DFT results

GeSeSnTe in #160 ([0001] axis strained by +3%, remaining dimensions unchanged) was studied in HSE06@PBE, where its computed electronic band gap equals 0.73 eV.
SeTe$_{2}$Zn$_{3}$ in #119 was studied in DFT (PBE) (remark: without LO-TO splitting), where its ω$_{max}$(Γ) equals 200 cm-1.
NbC (niobium(IV) carbide) in #216 was studied in DFT (PBEsol), where its density of electronic states g(E) within roughly 0.2 eV on either side of the Fermi level equals 0.491 states/eV per atom, its Fermi-surface average of v$_{F}$ equals 5.411 10⁵ m/s, its Hill-averaged shear modulus G$_{H}$ equals 69.20 GPa, its Young's modulus E in the Hill approximation equals 187.8 GPa, its elastic stiffness constant C$_{11}$ equals 300.6 GPa and its elastic stiffness constant C$_{12}$ equals 178.1 GPa. Measurements on NbC (B1, Fm-3m) find a shear modulus of 188 GPa (300 K). Measurements on NbC (Fm-3m) find a Young's modulus of 580 GPa.
Ga3Al3P5As in Pmm2 was studied in GFN1-xTB (tight binding) (remark: without LO-TO splitting), where its ω$_{max}$(Γ) equals 401 cm-1.
Within DFT (PBEsol), cubic perovskite CaHfO3 in Pm-3m (at 1.5 GPa) (remark: doubtful) is found to have a hole effective mass (harmonic mean over directions) of 1.251 m_e.
AgBa$_{2}$Si$_{3}$ in #70 (+1.2% [001] uniaxial strain) was studied in DFT (PBE), where its mean atomic volume equals 27.0 Å3/atom. Experimentally, unstrained AgBa2Si3 (Fddd) has a volume of 26.30 Å³/atom (diffraction).
Within DFT (PBEsol), MoNW in #109 (-2% [110] uniaxial strain) is found to have an average lateral strain of 0.694 %.
Within DFT (PBE), RuSiTi in #62 is found to have a unit-cell parameter a of 6.101 angstrom, a b of 3.958 angstrom, a unit cell dimension c of 7.242 angstrom, a density of 6.724 g/cm^3, an average nearest-neighbor distance of 2.499 angstrom and a shortest Ti–neighbor distance in the first coordination shell of 2.706 angstrom.
Within EAM (force field), FePd$_{3}$ in #12 is found to have a bulk modulus K of 195 GPa. When FePd3 (atomically ordered cubic (Cu3Au type), Pm-3m) is measured, the bulk modulus is 188 GPa (single crystal, high-pressure single-crystal neutron diffraction).
InNPSb in #156 was studied in WC (remark: doubtful: it includes the strain energy of another functional's geometry), where its formation energy equals 0.27 eV per atom.
Within DFT (LDA), AsB$_{2}$Sb in #115 (biaxially strained by +1% in the (001) plane) (remark: without LO-TO splitting) is found to have an ω$_{max}$(Γ) of 672 cm-1.
Within DFT (PBE), N$_{3}$NbTaZr in #44 ([100] axis strained by +1%, remaining dimensions unchanged) is found to have a density of electronic states g(E) within roughly 0.2 eV on either side of the Fermi level of 0.386 states/eV per atom, a strain energy of 1.538 meV atom⁻¹ and a σ (uniaxial, tension positive) of 4.693 GPa.
O$_{10}$RuV$_{2}$W in #31 was studied in DFT (r2SCAN), where its density of electronic states g(E) within roughly 0.4 eV on either side of the Fermi level equals 0.224 states/eV per atom.
Within DFT (PBE), MoCoSi in F-43m (-1% biaxial strain in the (001) plane) is found to have a magnetic moment per atom of 0.23 μB/atom.
MnO$_{2}$ (manganese(IV) oxide) in #102 (pressurized to 4 GPa) was studied in DFT (PBE), where its hole effective mass (harmonic mean over directions) equals 2.058 m_e and its largest local spin magnetic moment μ$_{spin}$ equals 2.190 Bohr magnetons. Experimentally, MnO2 (rutile, P42/mnm) at ambient pressure has an ordered moment of 2.34 μB (for Mn, neutron scattering).
Within DFT (PBE), MAX-phase GaNV$_{2}$ (+2% [0001] uniaxial strain) is found to have an average lateral strain of -0.760 %.
B2 AuMg was studied in DFT (PBEsol), where its melting point equals 1352 K and its ν (Hill average) equals 0.344. When it is measured, the melting point is 1160 °C (thermal analysis).
Hg3Zn5O8 in Pm was studied in MACE-MPA-0+D3(BJ) (machine-learned potential), where its bulk modulus K equals 110 GPa.
NbSe$_{2}$Te$_{2}$W in #156 was studied in DFT (PBE), where its density of electronic states g(E) within roughly 0.2 eV on either side of the Fermi level equals 0.569 states/eV per atom.
Co$_{2}$Rh$_{2}$Ru$_{2}$TaTi in #47 (biaxially strained by +2.4% in the (001) plane) was studied in DFT (PBEsol), where its mean atomic volume equals 13.5 Å3/atom.
GeS$_{3}$Sn$_{4}$Te$_{2}$ in #8 (+4.5% [010] uniaxial strain) was studied in PET-MAD-S 1.6 (machine-learned potential), where its mean atomic volume equals 27.9 Å3/atom.
CMo$_{3}$N$_{3}$Ti in #156 (biaxially strained by -0.75% in the (11$\bar{2}$0) plane) was studied in DFT (PBE), where its mean atomic volume equals 10.1 Å3/atom.
As$_{3}$AuIn$_{3}$P in #38 was studied in vdW-DF-cx (remark: doubtful: it includes the strain energy of another functional's geometry), where its formation energy equals 0.02 eV per atom.
O$_{8}$SiSn$_{3}$ in #65 (+2% [001] uniaxial strain) was studied in DFT (PBE) (remark: doubtful), where its low-frequency dielectric constant equals 14.3.